Calculated properties

Rb2NaCrI6 in P-3m1, No. 164 was studied in DFT (PBEsol), where its average volume per atom equals 41 Å³/atom.
L12 Fe3Ga in Pm-3m (+1% uniaxial strain along [110]) was studied in MACE-MPA-0 (machine-learned potential), where its average volume per atom equals 12 Å³/atom. Experiment gives unstrained Fe3Ga (Pm-3m) a volume of 12.45 Å³/atom (diffraction).
C22H24S2 in P-1, No. 2 was studied in r2SCAN+D3(BJ), where its average volume per atom equals 9 Å³/atom. In the lab, C22H24S2 (P-1) shows a volume of 9.79 Å³/atom (300 K, diffraction).
Within HSE06+D3, HfZrTiSe6 in Cm, No. 8 (+2% [100] uniaxial strain) is found to have an average volume per atom of 25 Å³/atom.
Within SevenNet-l3i5+D3(BJ) (machine-learned potential), ordered K0.4Li0.6Br in C2/m, No. 12 is found to have an average volume per atom of 26 Å³/atom.
PtNi2Ga in I-4m2, No. 119 (at p = 10 GPa) was studied in r2SCAN meta-GGA, where its average volume per atom equals 12 Å³/atom.
La2YScO6 in P2_1/c, No. 14 (+0.8% isotropic strain within the (001) plane) was studied in HSE06 hybrid DFT, where its average volume per atom equals 14 Å³/atom.
Within r2SCAN meta-GGA, ordered AgCd0.5Zn1.5GaS4 in P1, No. 1 (at p = 2 GPa) is found to have an average volume per atom of 21 Å³/atom.
RuIrNi3Al5 in P4mm, No. 99 was studied in MS1, where its average volume per atom equals 12 Å³/atom.
Within r2SCAN meta-GGA, V4W in R-3m, No. 166 is found to have an average volume per atom of 14 Å³/atom.
Within DFT (PBEsol), ordered Hf0.4Ti0.6N in I4/mmm, No. 139 is found to have an average volume per atom of 10 Å³/atom.
Hf4ZrTiN4O6 in Cm was studied in PET-MAD-S 1.6 (machine-learned potential), where its average volume per atom equals 14 Å³/atom.
Within r2SCAN+D3(BJ), Mo3VS7Te in Pm, No. 6 is found to have an average volume per atom of 19 Å³/atom.
Within PET-MAD-S 1.6 (machine-learned potential), WPO5 in C2/c, No. 15 (remark: doubtful: it relaxed to a cell whose proportions differ from the given one's by over 8%) is found to have an average volume per atom of 12 Å³/atom. In the lab, WPO5 (Pna21) shows a volume of 13.67 Å³/atom (diffraction).
Within DFT (PBEsol), IrNiSi4 in R-3m, No. 166 (+0.8% [0001] uniaxial strain) is found to have an average volume per atom of 14 Å³/atom.
Within PET-OMat-S (machine-learned potential), Cu7Sn3 in C2/m, No. 12 (+3% [001] uniaxial strain) is found to have an average volume per atom of 15 Å³/atom.
Y4CoCuS2 in Amm2, No. 38 (-3% isotropic strain within the (001) plane) was studied in DFT (PBEsol), where its average volume per atom equals 20 Å³/atom.
Nb2Ru3 in I4/mmm, No. 139 was studied in MACE-MPA-0 (machine-learned potential), where its average volume per atom equals 16 Å³/atom.
ordered Sn0.4Ge0.6Se0.4Te0.6 in Imm2, No. 44 was studied in r2SCAN meta-GGA, where its average volume per atom equals 28 Å³/atom.
NaCl-type gallium nitride (-1.5% isotropic strain within the (110) plane) was studied in DFT-LDA, where its average volume per atom equals 9 Å³/atom. Experimentally, unstrained GaN (P63mc) has a volume of 11.52 Å³/atom (diffraction).
Zr4RhCo3 in P4/mmm, No. 123 was studied in MACE-MPA-0 (machine-learned potential), where its average volume per atom equals 17 Å³/atom.
Within HSE06 hybrid DFT, zinc-blende Si0.5Ge0.5 is found to have an average volume per atom of 21 Å³/atom.
Cu2CdGeTe4 in I-4, No. 82 (-3% isotropic strain within the (001) plane) was studied in vdW-DF2, where its average volume per atom equals 32 Å³/atom.
Within PET-MAD-S 1.6 (machine-learned potential), Nb3InN in Cmcm is found to have an average volume per atom of 16 Å³/atom.
Within DFT (PBEsol), AgZn5 in Cmmm, No. 65 is found to have an average volume per atom of 14 Å³/atom.
InGa3Al3P7 in R3m, No. 160 was studied in HSE03+SOC, where its average volume per atom equals 21 Å³/atom.
Within PET-MAD-S 1.6+D3(BJ) (machine-learned potential), C6H12S2 in P-1, No. 2 (at p = 1.5 GPa) is found to have an average volume per atom of 9 Å³/atom.
Within r2SCAN meta-GGA, Sr2Cu2O5 in Pbam (-1% uniaxial strain along [001]) is found to have an average volume per atom of 12 Å³/atom.
Ti2RuNi2Ag5 in P4/mmm, No. 123 was studied in r2SCAN meta-GGA, where its average volume per atom equals 15 Å³/atom.
Within MACE-MPA-0 (machine-learned potential), ordered ZnSe0.8Te0.2 in I4/mmm, No. 139 is found to have an average volume per atom of 20 Å³/atom.
Cs2TeO2F4 in I4/mmm, No. 139 (at p = 3 GPa) was studied in r2SCAN meta-GGA (remark: doubtful: two programs disagree under PBEsol), where its average volume per atom equals 19 Å³/atom.
Within DFT (PBEsol), BaFe2Se4 in I4/m, No. 87 (remark: not the ground state) is found to have an average volume per atom of 22 Å³/atom.